Computed values

Compound & Symmetry & experiment & Method & Remark & Magnetic moment per atom [μB per atom] \\
\hline
NbO(AsO4) & P4/n & - & HSE & - & 0.00 \\
PoTeSe & P3m1, No. 156 & - & rev-vdW-DF2 & - & 0.00 \\
CrS & P63/mmc & - & r²SCAN & - & 0.00 \\
La$_2$YTi$_2$N$_6$ & I4/mmm, No. 139 & - & r²SCAN & the magnetic order is undecided & 0.05 \\
Al$_2$WN$_4$ & P4$_1$22, No. 91 & - & r²SCAN & - & 0.00 \\
CoHfSnO$_6$ & Pna2$_1$, No. 33 & - & r²SCAN+U+rVV10 & - & 0.00 \\
Ge3WN4 & P-1 & - & r²SCAN & - & 0.00 \\
CrIr$_2$O$_7$ & P2$_1$/c, No. 14 & - & r²SCAN+rVV10 & the magnetic order is undecided & 0.00 \\
Pd3Ge & Cmcm & - & r²SCAN & - & 0.00 \\
MnN & F-43m, No. 216 & - & r²SCAN & - & 0.00 \\
In$_2$Al$_3$N$_5$ & Cmc2$_1$, No. 36 & - & r²SCAN & - & 0.00 \\
Na3Mn2P3 & P21/m & - & r²SCAN & - & 0.00 \\
Sc$_2$GaO$_4$ & R3m, No. 160 & - & r²SCAN & - & 0.00 \\
Zn3MnO4 & P3m1 & - & r²SCAN+U & - & 0.00 \\
BaRu$_2$O$_6$ & P-31m, No. 162 & - & r²SCAN & - & 0.00 \\
FrK2As & Fm-3m & - & r²SCAN & - & 0.00 \\
Ti4RuGe & P3m1 & - & r²SCAN & the magnetic order is undecided & 0.05 \\
Ba$_3$HfO$_5$ & C2, No. 5 & - & r²SCAN & - & 0.00 \\
ZnGeSiO$_5$ & P2$_1$, No. 4 & - & r²SCAN+rVV10 & - & 0.00 \\
Li$_2$Cu$_3$O$_4$ & C2/m, No. 12 & - & r²SCAN+U & - & 0.00 \\
zb-MnAs & - & MnAs (hexagonal NiAs-type, P63/mmc): saturation moment per atom = 1.725 μB (4.2 K) & r²SCAN & - & 2.00 \\
FeNi$_3$Al$_4$ & Im-3m, No. 229 & - & r²SCAN & - & 0.19 \\
Nb$_3$WC$_4$ & R-3m, No. 166 & - & r²SCAN & - & 0.00 \\
Cr$_2$Ru$_2$O$_{11}$ & R32, No. 155 & - & r²SCAN+U+rVV10 & - & 0.00 \\
MgMn$_2$AlGe$_2$ & P4/nmm, No. 129 & - & r²SCAN & - & 0.00 \\
CrNb$_{11}$O$_{12}$ & I4/mmm, No. 139 & - & r²SCAN & - & 0.00 \\
CuFeF$_6$ & R32, No. 155 & - & r²SCAN+U & - & 0.00 \\
LuZn$_3$WN$_5$ & P2$_1$, No. 4 & - & r²SCAN & - & 0.00 \\
BaSnSb$_2$S$_6$ & P2$_1$/c, No. 14 & - & r²SCAN & - & 0.00 \\
Si3As2Se3 & P-1 & - & r²SCAN+rVV10 & - & 0.00 \\
BiAuSc2O6 & Cm & - & r²SCAN+rVV10 & - & 0.00 \\
LaYH$_4$ & P4/mmm, No. 123 & - & r²SCAN & - & 0.00 \\